Computed values

DFT-r2SCAN predicts that AlGa₄Fe (I4/mcm) ([110] axis strained uniaxially by +2%) has a density of states N(E) averaged over approximately EF ± 0.4 eV of 0.397 states/eV per atom, a near-EF spin polarization of -33.31 % and a largest single-site spin moment (m_max) of 1.603 Bohr magnetons.
SG4 predicts that Mo₂CrNbC₂N₂ (P3̄m1) ([112̄0] axis strained uniaxially by +3%) has a density of states N(E) averaged over approximately EF ± 0.4 eV of 0.427 states/eV per atom.
DFT-HSE06 gives PtPd₂CoSe₆ (R3̄) an atomic volume of 19 Å3/atom.
DFT-PBEsol predicts that C15 ZrCo2 (Fd-3m) (+1% biaxial strain in the (001) plane) has a density of states N(E) averaged over approximately EF ± 0.2 eV of 1.256 states/eV per atom, a total energy per atom referenced to zero strain of 2.639 meV atom⁻¹ and an avg. in-plane stress (+ = tension) of 3.086 GPa.
DFT-r2SCAN gives Ag5PdAl (P1) (at 16 GPa) a lattice constant a of 4.708 angstrom, a b-axis length of 4.819 angstrom, a c-axis length of 4.828 angstrom, a volumetric mass density of 10.70 g/cm³, a ⟨dNN⟩ of 2.689 angstrom and a shortest bond length from Pd to its first coordination sphere of 2.648 angstrom.
DFT-HSE06 predicts that marcasite FeS2 (Pnnm) (+2.4% uniaxial strain along [010]) has a calculated band gap Eg of 2.2 eV.
GAM predicts that Cu4Zn2SiGeSe6Te2 (Pm) (+1.8% shear strain between [010] and [100]) has a total energy per atom referenced to zero strain of 0.647 meV atom⁻¹ and a τ_shear of 0.470 GPa.
rVV10 gives NdOAt (P4/nmm) a largest single-site spin moment (m_max) of 2.885 Bohr magnetons.
WC predicts that ZnCu₂Si₂ (C2/m) (using the Ag₂ZnSi₂ cell parameters) has a calculated band gap Eg of 0.0 eV.
rev-vdW-DF2 gives ScICl (P1̄) (remark: doubtful: a label or description may not fit the structure that was computed) a formation energy of -1.8 eV atom⁻¹.
GW (G0W0@r2SCAN) gives Se (C2221) (-3% uniaxial strain along [010], other dimensions held) a calculated direct band gap of 2.015 eV. In the lab, unstrained Se (P3221) shows a smallest direct gap of 1.95 eV (at an unstated temperature).
DFT-PBEsol gives TlFeO₃ (R3̄) (under +2.25% shear between [11̄00] and [112̄0]) an optical reflectivity at a wavelength of 589 nm of 35.30 %, a RI at 589 nm of 2.576, an absorption index k at 589 nm of 1.772 and a RI at 193 nm of 1.484.
PET-OMat-S (machine-learned potential) predicts that Ag3AlGa2S6 (P31c) (+2.4% uniaxial strain along [11-20]) has a total energy per atom referenced to zero strain of -1.900 meV atom⁻¹ and a σ (uniaxial, tension positive) of -0.785 GPa.
DFT-r2SCAN predicts that CdCu₂SiS₄ (Pmn2₁) (+0.75% (010) biaxial strain) has an atomic volume of 19 Å3/atom. As measured, unstrained CdCu2SiS4 (Pmn21) has a volume of 19.24 Å³/atom (diffraction).
DFT-r2SCAN predicts that ordered Sn₀.₂₅Si₀.₇₅O₂ (P2/m) has an atomic volume of 9 Å3/atom.
DFT-r2SCAN predicts that SnAu₂Sb₂ (R3̄m) has a density of states N(E) averaged over approximately EF ± 0.2 eV of 0.442 states/eV per atom.